Calculated properties

According to DFT-r2SCAN, a zinc-for-germanium substitution (site 3 of 3) in CaGe<sub>2</sub>O<sub>5</sub> (P-1) (1 in 8) has an a of 5.457 Å, a length of lattice vector b of 5.587 Å, a cell parameter along the c axis of 7.008 Å, an average distance from the impurity site to the 4 nearest atoms of 1.917 Å and a relative variation of the volume per atom of 1.986 %. At the DFT-PBEsol level, a rhodium-for-cobalt substitution in Co<sub>2</sub>La (Fd-3m) (25% Rh) shows an a of 7.298 Å, an average distance from the impurity site to the 6 nearest atoms of 2.646 Å and a relative variation of the volume per atom of 6.372 %. At the DFT-r2SCAN level, Ni substituting for Pd (12-fold site) in La3Pd5Si (C2/m) (1 in 20) shows an a of 10.67 Å, a length of lattice vector b of 13.21 Å, a cell parameter along the c axis of 7.473 Å, an average distance from the impurity site to the 2 nearest atoms of 2.315 Å and a relative variation of the volume per atom of -0.651 %. According to r²SCAN+rVV10, a bismuth-for-selenium substitution (site 4 of 4) in MnTa<sub>3</sub>Se<sub>8</sub> (Imm2) (1 in 16) (remark: not the ground state) has an a of 3.499 Å, a length of lattice vector b of 25.41 Å, a cell parameter along the c axis of 6.038 Å, an average distance from the impurity site to the 3 nearest atoms of 3.003 Å and a relative variation of the volume per atom of 2.579 %. At the DFT-r2SCAN level, W<sub>2</sub>Ag<sub>2</sub>O<sub>7</sub> (P-1) shows an a of 6.014 Å, a length of lattice vector b of 7.086 Å and a cell parameter along the c axis of 7.604 Å. When it is measured, a = 6.033, b = 7.051, c = 7.735 Å (single crystal, single-crystal XRD, on the paper's own axes). According to DFT-r2SCAN, TaNbC2 (R3m) has an a of 3.162 Å and a cell parameter along the c axis of 62.00 Å. At the DFT-r2SCAN level, La substituting for Hf in Co2HfSi2 (I4/mmm) (1 in 5) shows an a of 3.760 Å, a cell parameter along the c axis of 9.596 Å, an average distance from the impurity site to the 16 nearest atoms of 3.008 Å and a relative variation of the volume per atom of 3.809 %. At the DFT-r2SCAN level, a lead-for-cadmium substitution (site 2 of 2) in Cd<sub>2</sub>MgTe<sub>3</sub> (Cc) (1 in 12) shows an a of 8.039 Å, a length of lattice vector b of 13.90 Å, a cell parameter along the c axis of 8.053 Å, an average distance from the impurity site to the 4 nearest atoms of 3.107 Å and a relative variation of the volume per atom of 1.804 %. At the DFT-r2SCAN level, an antimony-for-magnesium substitution in MgCa<sub>3</sub>O<sub>4</sub> (Cmmm) (1 in 4) shows an a of 6.609 Å, a length of lattice vector b of 9.376 Å, a cell parameter along the c axis of 3.397 Å, an average distance from the impurity site to the 6 nearest atoms of 2.478 Å and a relative variation of the volume per atom of 3.533 %. At the DFT-HSE06 level, a selenium-for-tungsten substitution in AlWO<sub>4</sub> (C2/m) (1 in 6) shows an a of 9.077 Å, a length of lattice vector b of 5.822 Å, a cell parameter along the c axis of 4.536 Å, an average distance from the impurity site to the 6 nearest atoms of 2.046 Å and a relative variation of the volume per atom of 1.432 %. At the DFT-r2SCAN level, In substituting for Zn in Zn2CdTe3 (Cmc21) (25% In) shows an a of 13.54 Å, a length of lattice vector b of 7.818 Å, a cell parameter along the c axis of 7.405 Å, an average distance from the impurity site to the 4 nearest atoms of 2.982 Å and a relative variation of the volume per atom of 6.575 %. At the DFT-r2SCAN level, an indium-for-magnesium substitution in trirutile-type Bi<sub>2</sub>MgO<sub>6</sub> (25% In) shows an a of 4.875 Å, a cell parameter along the c axis of 9.890 Å, an average distance from the impurity site to the 6 nearest atoms of 2.147 Å and a relative variation of the volume per atom of 2.694 %. At the DFT-r2SCAN level, MgLaSb2 (P4/nmm) shows an a of 4.497 Å and a cell parameter along the c axis of 11.24 Å. According to DFT-r2SCAN, a cobalt-for-aluminum substitution in cubic AlN (F-43m) (12.5% Co) has an a of 4.382 Å, an average distance from the impurity site to the 4 nearest atoms of 1.936 Å and a relative variation of the volume per atom of 0.853 %. At the DFT-r2SCAN level, In<sub>5</sub>Ti<sub>4</sub>Sc (P4/mmm) shows an a of 3.019 Å, a cell parameter along the c axis of 21.47 Å, a ρ of 6.878 g/cm3, an avg. NN distance r<sub>NN</sub> of 3.001 Å and a min. internuclear distance of 2.995 Å. According to DFT-r2SCAN, L12 MnPt3 (Pm-3m) has an a of 3.908 Å. In the lab, it shows a = 3.897 Å (diffraction). At the DFT-r2SCAN level, P substituting for C (site 2 of 8) in Ti3Si5C8 (P3m1) (12.5% P) shows an a of 3.211 Å, a cell parameter along the c axis of 21.83 Å, an average distance from the impurity site to the 4 nearest atoms of 2.270 Å and a relative variation of the volume per atom of 7.243 %. At the DFT-PBEsol level, hexagonal Gd<sub>2</sub>O<sub>3</sub> shows an a of 3.702 Å and a cell parameter along the c axis of 5.835 Å. According to DFT-r2SCAN, a gold-for-platinum substitution (next to 8 Al, 2 Cu and 1 Pt) in Al<sub>6</sub>CuNiPt<sub>2</sub> (Cm) (1 in 6) has an a of 12.38 Å, a length of lattice vector b of 4.163 Å, a cell parameter along the c axis of 7.252 Å, an average distance from the impurity site to the 11 nearest atoms of 2.702 Å and a relative variation of the volume per atom of 0.675 %. At the DFT-PBEsol level, CoRh<sub>2</sub>LaB (P2/m) shows an a of 4.052 Å, a length of lattice vector b of 4.212 Å and a cell parameter along the c axis of 4.212 Å. At the DFT-HSE06 level, ScY<sub>3</sub>O<sub>6</sub> (R-3) shows an a of 9.419 Å and a cell parameter along the c axis of 10.95 Å. According to DFT-r2SCAN, a chlorine-for-tellurium substitution in CuYCaSTe<sub>2</sub> (Cmcm) (1 in 12) has an a of 4.118 Å, a length of lattice vector b of 14.02 Å, a cell parameter along the c axis of 10.42 Å, an avg. dopant–NN distance of 2.767 Å and a relative variation of the volume per atom of -0.688 %. At the DFT-r2SCAN level, CdCu<sub>2</sub>GeSe<sub>4</sub> (Fmm2) shows an a of 8.171 Å, a length of lattice vector b of 8.169 Å, a cell parameter along the c axis of 11.08 Å, a ρ of 5.639 g/cm3, an avg. NN distance r<sub>NN</sub> of 2.439 Å and a mean Cd–neighbor distance (4 nearest neighbors) of 2.665 Å. Experiment gives CdCu2GeSe4 (stannite, I-42m) a density of 5.707 g/cm³ (300 K, X-ray). At the DFT-r2SCAN level, Al substituting for Cd in RbCdZrF7 (Cmcm) (1 in 4) shows an a of 6.871 Å, a length of lattice vector b of 11.01 Å, a cell parameter along the c axis of 8.442 Å and a relative variation of the volume per atom of -1.007 %.